DFT results

orthorhombic barium hafnium oxide Ba2Hf13O22 [Cmce, no. 64] was studied in N12-SX, where its computed bandgap equals 0.00 eV.
Within r2SCAN, tetragonal Ca-Pt-Au compound CaPt2Au4 [I4/mmm, no. 139] (-1.2% axial strain in the [110] direction) is found to have a unit-cell parameter a of 6.865 angstrom, a c of 5.487 angstrom, a crystallographic density D_x of 15.65 g/cm3, a mean nearest-neighbor separation of 2.783 angstrom, a min. Pt–1NN distance of 2.744 angstrom and a longest Pt–neighbour distance in the first coordination sphere of 2.843 angstrom.
orthorhombic Ta-Pt-Cu-Al compound Ta4PtCu3Al4 [Amm2, no. 38] (under an applied pressure of 10 GPa) was studied in r2SCAN, where its unit-cell parameter a equals 7.979 angstrom, its lattice constant b equals 4.972 angstrom, its c equals 8.481 angstrom, its crystallographic density D_x equals 12.02 g/cm3, its mean nearest-neighbor separation equals 2.544 angstrom and its ⟨d⟩ from the Pt site to its 12 NNs equals 2.673 angstrom.
In3Ga5Se5S3 [P3m1] was studied in HSE06+D3, where its computed E_g^dir equals 1.731 eV.
Within MACE-MPA-0 (machine-learned potential), tetragonal lithium mercury gallium telluride LiHg2GaTe4 [I-4, no. 82] is found to have a bulk modulus B of 26 GPa.
tetragonal Zr-Au compound Zr5Au3 [P4/mmm, no. 123] was studied in MACE-MPA-0 (machine-learned potential), where its mean atomic volume equals 20.9 Å³ per atom.
Within rev-vdW-DF2, orthorhombic Pt-Cu-Al compound Pt3Cu3Al2 [Pmmm, no. 47] (remark: doubtful: it includes the strain energy of another functional's geometry) is found to have an enthalpy of formation of -0.58 eV per atom.
trigonal Rh-Ni compound Rh7Ni2 [P-31m, no. 162] was studied in HISS, where its computed bandgap equals 0.00 eV.
Within r2SCAN, Pt5CuSi [P4/mmm] (on the lattice of Pt5AgSi) is found to have a C33 of 237.2 GPa, a C44 of 59.80 GPa, a VRH Poisson's ratio of 0.348, a v_L (polycrystal) of 4.044 km s⁻¹, a transverse elastic wave velocity in the polycrystal of 1.953 km s⁻¹ and a Debye characteristic temperature from elastic data of 261.4 K.
hexagonal hafnium vanadium nitride Hf2V3N5 [P-6m2, no. 187] (at the lattice parameters of Nb2V3N5) was studied in LDA, where its computed bandgap equals 0.00 eV.
In experiments on unstrained C18H12N4 (P-1), the volume is 11.19 Å³/atom (295 K, diffraction). Within rVV10, triclinic C18H12N4 [P-1, no. 2] (under biaxial strain of +1.5% in the (001) plane) is found to have a mean atomic volume of 10.6 Å³ per atom.
Within MACE-MPA-0 (machine-learned potential), rhombohedral RuNi3GeSi3 [R3, no. 146] is found to have a bulk modulus B of 180 GPa.
Within PBEsol, rhombohedral Co-Pt-Cu compound Co3PtCu [R3m, no. 160] (under an applied pressure of 2.5 GPa) is found to have a near-Fermi-level density of states (DOS, window half-width ≈ 0.2 eV) of 0.929 states/eV per atom, a spin polarisation near the Fermi level of -65.59 % and a largest single-site spin moment (m_max) of 1.728 μB.
triclinic Os2Sb2TeS [P-1, no. 2] (-1.2% axial strain in the [010] direction) was studied in HSE06, where its computed E_g^dir equals 1.474 eV.
triclinic CuAs2O6 [P-1, no. 2] (-1.6% axial strain in the [010] direction) was studied in vdW-DF, where its largest single-site spin moment (m_max) equals 0.559 μB.
trigonal Ga6TeSe2S3 [P3m1, no. 156] was studied in rev-vdW-DF2, where its mean atomic volume equals 24.2 Å³ per atom.
trigonal titanium vanadium sulfide TiVS2 [P-3m1, no. 164] was studied in RPA@r2SCAN, where its relative energy E_rel (reference: P-31m ordering) equals -2.193 meV atom⁻¹.
trigonal barium nickel oxide BaNiO2 [P3121, no. 152] (magnetic moments in a 120° arrangement) was studied in PBEsol (remark: doubtful), where its largest single-site spin moment (m_max) equals 1.015 μB and its total energy relative to the ferromagnetically initialised calculation equals 17.95 meV per Ni atom.
Within PET-MAD-S 1.6 (machine-learned potential), ZnTiCl6 [Fm-3m] is found to have a mean atomic volume of 27.3 Å³ per atom.
Within r2SCAN, rhombohedral calcium orthotellurate [R-3, no. 148] is found to have a hole effective mass (harmonic mean over directions) of 2.323 m₀, a G_H of 62.85 GPa, an E_VRH of 159.8 GPa, a C11 of 225.2 GPa and a C12 of 90.05 GPa.
rhombohedral magnesium chromium oxide Mg3CrO6 [R3, no. 146] was studied in HSE06, where its strong-absorption onset (α = 10 μm⁻¹) equals 2.057 eV, its optical reflectance for 589 nm light equals 37.71 %, its refractive index at a wavelength of 589 nm equals 4.039, its extinction coefficient κ (λ = 589 nm) equals 0.738, its refractive index at a wavelength of 193 nm equals 1.686 and its extinction coefficient κ (λ = 193 nm) equals 1.662.
trigonal titanium molybdenum silicide Ti3MoSi2 [P-3m1, no. 164] was studied in PBEsol, where its near-Fermi-level density of states (DOS, window half-width ≈ 0.2 eV) equals 0.732 states/eV per atom.
cubic magnesium mercury sulfide Mg3HgS4 [P-43m, no. 215] was studied in PET-OMAD-S (machine-learned potential), where its min. optical phonon freq. at Γ (imag. as negative) equals 49.75 1/cm.
Within PBEsol, triclinic Cs4SrCaMg2Bi4 [P1, no. 1] is found to have an enthalpy of formation of -0.62 eV per atom.
Within PBEsol+DMFT, tetragonal Co-Pd-Ni compound Co2Pd2Ni [I4mm, no. 107] is found to have a maximum long-time d-shell magnetic moment in the paramagnetic phase of 1.318 μB, a maximum instantaneous local moment of a d shell of 1.804 μB and a quasiparticle mass renormalization of 3.092.
cubic lutetium copper sulfide LuCu6S8 [Fm-3m, no. 225] was studied in optB86b-vdW, where its computed bandgap equals 0.00 eV.
Within PBEsol, orthorhombic V-Cu compound V2Cu [Fmmm, no. 69] (under biaxial strain of +2.4% in the (001) plane) is found to have an average Fermi velocity of 3.197 10⁵ m/s, a strain-induced change in total energy of 10.86 meV atom⁻¹ and an average in-plane normal stress (+ tensile, − compressive) of 5.718 GPa.
trigonal W2MoSe4Te2 [P3m1, no. 156] (under biaxial strain of +1.5% in the (0001) plane) was studied in LDA, where its mean atomic volume equals 22.2 Å³ per atom.
rhombohedral vanadium tungsten tantalum carbide VWTa2C4 [R-3m, no. 166] was studied in r2SCAN, where its crystallographic density D_x equals 12.80 g/cm3, its mean nearest-neighbor separation equals 2.173 angstrom, its unit-cell parameter a equals 3.104 angstrom, its c equals 30.07 angstrom and its ⟨d⟩ from the Ta site to its 6 NNs equals 2.205 angstrom.
Within r2SCAN, Ca3FeNb2O9 [P-3m1] (at 6 GPa) is found to have a magnetization M of 0.27 μB/atom.
Within r2SCAN+D3(BJ), WNb2S4Se2 [P3m1] is found to have a mean atomic volume of 20.3 Å³ per atom.
Within r2SCAN, MoTiCSi [R3m] (at 3 GPa) is found to have a mean atomic volume of 12.8 Å³ per atom.